Calculated properties

Compound & Space group & Theory & Remark & Calculated band gap [eV] & measured \\
\hline
monoclinic ordered Cs$_{0.5}$Na$_{0.5}$Sn & No. 15 & DFT-PBE & - & 0.6 & - \\
monoclinic lead copper oxide (PbCu$_{2}$O$_{2}$) & No. 15 & DFT-HSE06 & - & 1.5 & band gap 1.7 eV (powder, optical measurement) \\
monoclinic ordered Rb$_{0.6}$K$_{0.4}$I & No. 12 & DFT-HSE06 & - & 5.0 & - \\
rhombohedral P$_{4}$O$_{9}$ & No. 148 & r²SCAN+D4 & - & 6.1 & - \\
trigonal magnesium chromium arsenide (MgCrAs$_{2}$) & No. 164 & DFT-r2SCAN & - & 0.0 & - \\
TlPrTe2 & R-3m & DFT-PBE & 4f levels left out & 0.7 & - \\
tetragonal Ba$_{3}$SiO$_{3}$ & No. 121 & DD-r²SCANH with spin-orbit coupling & - & 1.4 & - \\
Ti2AgN & P6_3/mmc & DFT-r2SCAN & - & 0.0 & - \\
tetragonal Li$_{2}$CdSiS$_{4}$ & No. 121 & HSEsol & - & 3.7 & Li2CdSiS4 (orthorhombic, Pmn21): band gap 3.76 eV \\
hexagonal cesium scandium antimonide (Cs$_{3}$Sc$_{2}$Sb$_{3}$) & No. 189 & DFT-HSE06 & - & 1.0 & - \\
trigonal IrTeBr & No. 156 & DFT-HSE06 & - & 2.0 & - \\
hexagonal LaRh$_{2}$Ga$_{3}$ intermetallic & No. 191 & DFT-PBE & - & 0.0 & - \\
rhombohedral cesium lanthanum selenide (CsLaSe$_{2}$) & No. 166 & DFT-HSE06 & - & 2.9 & - \\
orpiment (As$_{2}$S$_{3}$) & - & DFT-HSE06 & - & 2.8 & band gap 2.5 eV (monoclinic) \\
tetragonal cesium gold arsenide (CsAu$_{2}$As) & No. 92 & DFT-r2SCAN & - & 1.6 & - \\
rhombohedral CsPbF$_{3}$ & - & HSE06+D3 & - & 4.8 & - \\
Tl2Ra2O5 & Ima2 & DFT-r2SCAN & - & 0.0 & - \\
orthorhombic rubidium tungsten sulfide (Rb$_{2}$WS$_{4}$) & No. 40 & DFT-HSE06 & - & 3.0 & - \\
tetragonal lanthanum chromium nitride (La$_{3}$CrN$_{5}$) & No. 140 & DD-r²SCANH with spin-orbit coupling & - & 1.2 & - \\
(H3O)HPCl3 & P1 & r²SCAN+D4 & - & 4.0 & - \\
Cs2Hg6Te7 & P42nm & DFT-HSE06 & - & 0.8 & - \\
rhombohedral barium platinum fluoride (BaPtF$_{6}$) & No. 148 & HSEsol & - & 5.0 & - \\
Ti11Ag6 & I4/mmm & DFT-r2SCAN & - & 0.0 & - \\
orthorhombic Cs$_{4}$Sb$_{2}$Br$_{3}$Cl$_{9}$ & No. 35 & HSEsol & - & 0.6 & - \\